DFT results

| Crystal | Symmetry | System | Functional | Volume [Å³ per atom] | experimental value |
|---|---|---|---|---|---|
| GaAlNAs | No. 25 | - | DFT (LDA) | 16 | - |
| Ni2Si | Fm-3m | - | SevenNet-l3i5 (machine-learned potential) | 12 | Ni2Si (P63/mmc): volume 10.22 Å³/atom (diffraction) |
| ordered W<sub>0.25</sub>Mo<sub>0.75</sub>Se<sub>2</sub> | No. 187 | -1% uniaxial strain along [1-100] | PBE+D3(BJ) | 20 | - |
| wurtzite ZnO | P63mc | - | DFT-PBE | 12 | volume 11.90 Å³/atom (298 K, diffraction) |
| purple plague (AuAl<sub>2</sub>) | - | at 4 GPa | rev-vdW-DF2 | 18 | AuAl2 (Fm-3m) at ambient pressure: volume 18.00 Å³/atom (diffraction) |
| TiTaNi<sub>3</sub>Al<sub>3</sub> | No. 160 | - | DFT-PBEsol | 13 | - |
| NiHI | No. 194 | -1.5% uniaxial strain along [0001] | DFT-PBE | 18 | - |
| chalcopyrite AgInSe<sub>2</sub> | - | - | DFT (LDA) | 27 | volume 27.27 Å³/atom (diffraction) |